| Compound | Space group | System | Functional | Remark | Result | experiment |
|---|---|---|---|---|---|---|
| ordered In₀.₄Al₀.₆P₀.₈As₀.₂ | R3m | - | PET-OMat-S+D3(BJ) (machine-learned potential) | - | shear modulus (Hill average) 36.84 GPa; Young's modulus (Hill average) 94.94 GPa; elastic constant C11 130.1 GPa; elastic constant C12 50.02 GPa; elastic constant C13 42.49 GPa; elastic constant C33 143.4 GPa | - |
| Ba2TiSnO6 | P4/mmm | - | PBE | - | computed band gap 2.35 eV | - |
| (100) HfGeO₄ surface | Cmmm | d_slab = 6.6 Å | HSE06@PBE | - | ionization energy 9.36 eV | - |
| MoN (molybdenum nitride) | P6₃/mmc | neutral Mo-site vacancy (VMo) (site 2 of 2), 32-atom simulation cell | PBE | - | density of states within about 0.4 eV of the Fermi level 0.386 states/eV per atom | - |
| Zr₂Ti₂VN₅ (zirconium titanium vanadium nitride) | Imm2 | - | PBEsol | - | density of states within about 0.2 eV of the Fermi level 0.515 states/eV per atom; spin polarisation near the Fermi level 7.22 %; largest spin moment on one atom 0.328 μB | - |
| TiMo₂Si₆ (titanium molybdenum silicide) | C222 | (001) slab, d_slab = 6.5 Å | PBE | doubtful: it includes the strain energy of another functional's geometry | surface energy 2.14 J/m2 | - |
| ordered Hf₀.₅Zr₀.₅NI | R3m | - | PBE+D3(BJ) | - | lattice constant a 3.690 Å; lattice constant c 31.18 Å; density 7.472 g/cm³; mean distance to the nearest neighbour 2.449 Å; mean spacing of the layers 10.39 Å | - |
| ordered ZnS₀.₂₅Se₀.₂₅Te₀.₅ | Amm2 | - | r2SCAN | - | energy of formation -0.70 eV/atom | - |
| ordered In₀.₅Ga₀.₅S₀.₂₅Se₀.₇₅ | P3m1 | - | r2SCAN+D3(BJ) | doubtful: it includes the strain energy of another functional's geometry | energy of formation -0.67 eV/atom | - |
| ordered GeS₀.₅Se₀.₅ | - | Al-for-Ge substitution (AlGe) (next to 2 S and 1 Se) in a sheet, doped with 12.5% aluminum | HSE03 | - | computed widest gap near the Fermi level 0.426 eV; computed gap between filled and empty levels 0.000 eV | - |
| ordered In₀.₅Ga₀.₅Se | P-3m1 | - | PET-OMat-S+D3(BJ) (machine-learned potential) | - | shear modulus (Hill average) 15.57 GPa; Young's modulus (Hill average) 39.74 GPa; elastic constant C11 71.93 GPa; elastic constant C12 24.35 GPa; elastic constant C13 11.81 GPa; elastic constant C33 41.24 GPa | - |
| R8 Si | R-3 | neutral C in an interstitial position (Cᵢ), 32-atom supercell, elemental reference states | MACE-MPA-0 (machine-learned potential) | - | defect formation energy 1.88 eV | - |
| D0c AlPt₃ | - | - | PBEsol | - | lattice constant a 5.455 Å; lattice constant c 7.822 Å; density 17.47 g/cm³; mean distance to the nearest neighbour 2.618 Å; shortest distance between two atoms 2.581 Å | AlPt3 (phase not stated): density 17.453 g/cm³ (X-ray) |
| ZrO2 | P-3m1 | N substituting for O, 16.7% N | LDA | - | net spin moment of the cell 1 μB; largest spin moment on one atom 0.570 μB | - |
| (001) ordered K₀.₈Na₀.₂Cl surface | I4/m | d_slab = 6.1 Å | HSE06@PBE | - | electron affinity 1.09 eV | - |
| BaO₂ (barium oxide) | Immm | neutral O-site vacancy (VO), O-rich chemical potentials, 24 atoms per supercell, biaxial ε∥ = -1.6% in (100) | SevenNet-0 (machine-learned potential) | doubtful | defect formation energy 0.67 eV | - |
| ordered W₀.₂₅Mo₀.₇₅N | P-3m1 | neutral Mo-site vacancy (VMo) (site 1 of 2), 32-atom simulation cell | PBE | doubtful: the average over energy may be far from the value at the Fermi level itself, and can even change the other way | density of states within about 0.4 eV of the Fermi level 0.394 states/eV per atom | - |
| Ga₃PAs₂ | Imm2 | neutral P antisite on the Ga site (PGa) (next to 3 As and 1 P), 30-atom supercell, elemental reference states | r2SCAN+D3(BJ)-ATM | doubtful: it includes the strain energy of another functional's geometry | defect formation energy 3.03 eV | - |
| hexagonal GaTe | - | - | PBE+D3(BJ) | doubtful: the gap is so narrow that the bands may be crossed or inverted | computed smallest direct gap 0.561 eV | GaTe (P63/mmc): smallest direct gap 1.45 eV (film, optical transmission) |
| (110) γ-CuBr surface | - | d_slab = 15.8 Å | RPBE | - | ionization energy 5.06 eV | - |
| NbVC | P3m1 | (11-20) surface, 6.0 Å film | WC | - | computed band gap 0.00 eV | - |
| T′-CuNd₂O₄ | I4/mmm | - | HSE06 | - | largest spin moment on one atom 2.842 μB | ordered moment 1.3 μB (for Nd, 0.4 K, neutron diffraction) |
| MnCoS₂ (manganese cobalt sulfide) | R-3m | - | PBEsol | doubtful: it includes the strain energy of another functional's geometry | energy of formation -0.34 eV/atom | - |
| Al₂GaAs₃ (aluminum gallium arsenide) | Cmc2₁ | - | PBE | - | energy of formation -0.43 eV/atom | - |
| PtSSe | P2₁/m | sheet, 2-layer slab | PBE+D3(BJ) | - | mean distance to the nearest neighbour 2.431 Å; height between the outermost atoms 7.552 Å; mean spacing of the layers 4.922 Å | - |
| EuGaAl₂As (europium gallium aluminum arsenide) | P3m1 | - | PBEsol | - | bulk modulus 59 GPa | - |
| (11-20) ZnSiAsBi surface | R3m | d_slab = 8.3 Å | vdW-DF-C09 | - | ionization energy 4.63 eV | - |
| MgAlB₄ (magnesium aluminum boride) | Immm | Ga-for-Al substitution (GaAl), 1 out of 4 | LDA | doubtful: it includes the strain energy of another functional's geometry | substitution energy 1.49 eV | - |
| InGa3Al2P6 | R3 | neutral Al vacancy (site 1 of 2), 24-atom cell, from the pure elements | WC | doubtful: it includes the strain energy of another functional's geometry | defect formation energy 4.60 eV | - |
| (001) δ′-Ti₂N surface | - | d_slab = 8.8 Å | optB86b-vdW | doubtful: it includes the strain energy of another functional's geometry | surface energy 2.19 J/m2 | - |
| Fe₂O₃ (iron oxide) | R-3c | - | PET-OMat-S (machine-learned potential) | - | volume 10.6 Å³/atom | Fe2O3 (C2/c): volume 10.07 Å³/atom (293 K, diffraction) |
| Pt₃SnS₄Se₄ | P2/m | neutral S antisite on the Pt site (SPt) (site 3 of 3), 24-atom simulation cell | rVV10 | - | mean outward shift of the defect site's first shell of neighbours 0.095 Å; largest shift of a host atom 0.101 Å | - |